We ran PET-OMat-S (machine-learned potential) on WPd12Sn3 (P4/mmm) and found that its elastic constant C44 is 69.46 GPa and its Poisson's ratio (Hill average) is 0.326. When the (100) surface of Cu5Ge (C2/m) (3.8 Å film) is calculated with r2SCAN, the mean distance to the nearest neighbour is 2.426 Å, the distance between the film's outermost nuclei is 2.370 Å and the shortest distance between two atoms is 2.370 Å. When a neutral native arsenic interstitial (As_i) in ordered GaAs0.8Sb0.2 (#82) (40-atom cell) is calculated with r2SCAN, the net spin moment of the cell is 1 μB and the largest spin moment on one atom is 0.258 μB. When neutral interstitial nitrogen (N_i) in Mg2Rh (#63) (36-atom cell, Mg-rich) is calculated with SevenNet-l3i5 (machine-learned potential), the defect formation energy is -0.03 eV. When W4C3 (#139) is calculated with r2SCAN, the density of states within about 0.4 eV of the Fermi level is 0.382 states/eV per atom. We ran MACE-MPA-0 (machine-learned potential) on TiPdIn (P-62m) and found that its volume is 17.7 Å³ per atom. We ran LDA on substitutional indium on the aluminum site (In_Al) (site 2 of 4) in NiCu5Al4 (#156) (25% In) and found that its density of states within about 0.4 eV of the Fermi level is 0.524 states/eV per atom. In the lab, Ca4PrB3O10 (Cm) shows a = 8.135, b = 16.067, c = 3.602 Å (295 K, powder XRD, on the paper's own axes). When Ca4PrB3O10 (#8) is calculated with PBEsol, the lattice constant a is 8.071 Å, the lattice constant b is 16.00 Å and the lattice constant c is 3.566 Å. When Co3Cu5 (#10) is calculated with EAM (force field), the bulk modulus is 126 GPa. We ran PBEsol on a neutral vacant tantalum site (Va_Ta) (site 1 of 3) in ordered Ta1.5Nb0.5O5 (#1) (28-atom cell, from the pure elements) and found that its defect formation energy is 13.32 eV. We ran LAK on K3Au3As2 (#166) and found that its energy of formation is -0.64 eV per atom. When a (001) surface slab of Au2Ag3Zn6 (about 10 Å thick (on the ordered crystal's own axes), with Hg for the outermost Au) is calculated with r²SCAN-L (remark: doubtful), the density of states within about 0.2 eV of the Fermi level is 0.349 states/eV per atom. When substitutional silicon on the arsenic site (Si_As) in Ag3AsSe4 (#215) (1 in 4) is calculated with MS-PBEl (remark: doubtful: it includes the strain energy of another functional's geometry), the substitution energy is -1.14 eV. When U2N2Te(1 0 1) (#139) (3.7 Å film) is calculated with PBEsol+D3(BJ)-ATM, the work function is 2.41 eV. We ran r2SCAN on the (110) surface of Sc3VRu4 (P4/mmm) (10.9 Å film) and found that its mean distance to the nearest neighbour is 2.611 Å, its distance between the film's outermost nuclei is 9.057 Å and its shortest distance between two atoms is 2.401 Å. When LiCrSe2(11-20) (#166) (7.3 Å film) is calculated with HSE06 (remark: doubtful: it includes the strain energy of another functional's geometry), the surface energy is 0.79 J/m². When Bi substituting for S in Cd3STe2 (P3m1) (1 in 4) is calculated with PBEsol, the computed gap between filled and empty levels is 0.000 eV. We ran r²SCAN+D3(BJ) on a sheet of SiSe (Cmc21) (3 layers) and found that its hole mass (harmonic mean over directions) is 1.141 m_e. When Sn substituting for Bi in Zr6PdBi2 (P31m) (1 in 6) is calculated with r2SCAN, the lattice constant a is 7.956 Å, the lattice constant c is 3.716 Å, the mean distance from the doped site to its 9 nearest neighbours is 3.027 Å and the change in volume per atom is -0.476 %. We ran r²SCAN+SOC on a neutral yttrium-on-gold antisite (Y_Au) (site 2 of 3) in Y4Au3Zn (#25) (32-atom cell) and found that its density of states within about 0.4 eV of the Fermi level is 0.788 states/eV per atom. When Nb8Co (#139) is calculated with PBEsol, the lattice constant a is 9.593 Å, the lattice constant c is 3.259 Å, the density is 8.884 g/cm³, the mean distance to the nearest neighbour is 2.742 Å and the shortest distance between two atoms is 2.726 Å. We ran HSE06 on CaSc2Pd2(1 0 0) (#127) (3.9 Å film) and found that its work function is 3.30 eV. When K2PdS2 (#36) is calculated with PBEsol (remark: doubtful), the hole mass (harmonic mean over directions) is 1.450 m_e. Experimentally, Na3BiO4 (monoclinic, P2/c) has a band gap of 2.61 eV (powder). We ran DD-r²SCANH on Na3BiO4 (#139) and found that its computed band gap is 2.78 eV.